Calculated properties

PET-OMAD-S (machine-learned potential) run on In3Ga2Al2As7 (I-4m2) (remark: without LO-TO splitting) finished: ω_max(Γ) = 359 cm-1
PBEsol run on tetragonal RhFr2F5 (P4/mmm) finished: density of states N(E) averaged over approximately EF ± 0.2 eV = 0.824 states/eV per atom, spin polarization P close to the Fermi level = -16.21 %, modulus of rigidity (Hill average) = 12.81 GPa, Hill-averaged Young's modulus = 32.76 GPa, elastic constant C11 = 34.30 GPa, elastic constant C12 = 10.02 GPa
HISS run on Cu2MgSnS4 (I-4) finished: theoretical direct band gap = 1.911 eV; vs experimental value: Cu2MgSnS4 (I-4): band gap = 1.55 eV (film, optical absorption)
MACE-MPA-0 (machine-learned potential) run on CoAu3 (P4/mmm) (remark: not the ground state) finished: heat of formation = 0.15 eV atom⁻¹
r2SCAN run on monoclinic AlCdAuS3 (Cm) finished: heat of formation = -0.74 eV atom⁻¹
rSCAN run on Ni2AuAg (Fm-3m), on the lattice of Ni2AuSn finished: density of states N(E) averaged over approximately EF ± 0.2 eV = 1.148 states/eV per atom, mean carrier speed at the Fermi energy = 2.297 10⁵ m/s, spin polarization P close to the Fermi level = -72.08 %, maximum local spin moment = 0.408 Bohr magnetons
r2SCAN run on orthorhombic Cu5Ge (Cmmm) finished: lowest zone-center optical phonon frequency (negative if imaginary) = 130.7 cm-1
r2SCAN run on hexagonal InTi5 (P-62m), (0001) biaxial strain, ε = +1% finished: volume per atom = 18.1 Å³/atom
r2SCAN run on CaSrGaSi (Amm2) finished: density = 3.429 g cm⁻³, mean nearest-neighbour (NN) spacing = 2.878 Å, unit-cell parameter a = 4.155 Å, cell length b = 4.570 Å, c lattice constant = 11.50 Å, ⟨d⟩ from the Sr site to its 7 NNs = 3.272 Å
rev-vdW-DF2 run on AgTaWMo (Pm) finished: density of states N(E) averaged over approximately EF ± 0.2 eV = 0.817 states/eV per atom, mean carrier speed at the Fermi energy = 3.420 10⁵ m/s
r²SCAN+rVV10 run on KFe2IO6 (R3) finished: heat of formation = -1.31 eV atom⁻¹
rVV10 run on trigonal GeGaSbSe (P3m1) finished: heat of formation = -0.22 eV atom⁻¹
PET-OMat-S (machine-learned potential) run on orthorhombic SnZnCu2S2Te2 (Fmm2) finished: lowest zone-center optical phonon frequency (negative if imaginary) = 55.29 cm-1
PBEsol run on tetragonal InRh4HfMg2 (P4/mmm) finished: theoretical energy gap = 0.00 eV
r²SCAN+D3(BJ) run on monoclinic ordered Hf0.5Zr0.5SeTe (Cm) finished: volume per atom = 28.1 Å³/atom
r2SCAN run on K2InTlI6 (R3) finished: directionally averaged hole effective mass (harmonic mean) = 1.133 mₑ